Crystal & Space group & System & Functional & Result & observed \\
\hline
VMoTe4 & P-6m2 & on the lattice of TaMoTe4 & rev-vdW-DF2 & magnetic moment 0.15 μB/atom & - \\
orthorhombic TiNiSi & Pnma & -2% (001) biaxial strain & PBE & volume per atom 12.9 Å^3/atom & unstrained TiNiSi (Pnma): volume = 13.19 Å³/atom (diffraction) \\
Pb5SSe4 & Immm & uniaxial strain ε = +3.6% along [001] & PET-OMat-S (machine-learned potential) & volume per atom 29.8 Å^3/atom & - \\
In2GaAlS6 & Cm & - & PBE & conduction-band effective mass 0.17 m_0 & - \\